Benchmark for Cs3Ti2Cl9 (P63/mmc)

Volume: calculated: r²SCAN+U+rVV10 28.82 Å³/atom; r²SCAN+rVV10 28.55 Å³/atom | lab: 29.85 Å³/atom (diffraction)